Calculated properties

## In$_{3}$AlGa$_{2}$Se$_{6}$, sheet, biaxial strain ε$_{∥}$ = +2.4%
rVV10 results
remark: doubtful
electron affinity χ: 5.04 eV

## AgCu3In2 in Amm2, +1.2% biaxial strain in the (001) plane
DFT-PBEsol results
a-axis length: 4.636 Å
cell parameter along the b axis: 4.660 Å
lattice constant c: 8.753 Å
ρ: 9.276 g cm⁻³
mean nearest-neighbor separation: 2.670 Å
shortest Ag–X distance (X in the first shell): 2.636 Å

## Nd$_{2}$ZnVO$_{6}$ in P4/mmm
PET-OMat-S (machine-learned potential) results
volume: 12.1 A^3/atom

## Li2AgPb in F-43m
DFT-PBEsol results
K$_{0}$: 47 GPa

## YGaAl$_{2}$O$_{6}$ in Pm
DFT-PBEsol results
volume: 11.2 A^3/atom

## antifluorite Na$_{2}$O, +4.5% [001]/[110] shear strain
DFT (LDA) results
strain energy: 2.526 meV per atom
σ$_{shear}$: 1.352 GPa

## cubic ZrOS, +2.25% (001) biaxial strain
DFT-PBEsol results
ρ: 4.942 g cm⁻³
mean nearest-neighbor separation: 2.246 Å
shortest O–X distance (X in the first shell): 2.079 Å
longest O–neighbour distance in the first coordination sphere: 2.102 Å
strain perpendicular to the (001) plane: -2.276 %
experiment: unstrained ZrOS (cubic, P213): density 4.87 g/cm³

## hcp Ag
rSCAN results
remark: doubtful
average v$_{F}$: 13.40 10⁵ m/s

## beta-Sn$_{3}$N$_{4}$
SevenNet-0+D3(BJ) (machine-learned potential) results
K$_{0}$: 110 GPa
experiment: Sn3N4 (Fd-3m): bulk modulus 158 GPa (powder, high-pressure X-ray diffraction in argon)

## ZrSiC2 in P3m1
DFT (LDA) results
remark: doubtful: it includes the strain energy of another functional's geometry
enthalpy of formation: -0.02 eV/atom

## white tin (Sn), under uniaxial strain of -1.6% in the [110] direction
PET-OMAD-S (machine-learned potential) results
frequency of the lowest Γ-point optical mode (negative values denote imaginary frequencies): 40.76 cm-1

## Sr$_{2}$TiPbO$_{6}$ in P4/mmm
MACE-MPA-0 (machine-learned potential) results
G$_{H}$: 73.83 GPa
Young's modulus (Voigt–Reuss–Hill average): 186.5 GPa
elastic modulus C$_{11}$: 250.9 GPa
elastic modulus C$_{12}$: 70.74 GPa
elastic modulus C$_{13}$: 70.17 GPa
elastic modulus C$_{33}$: 254.8 GPa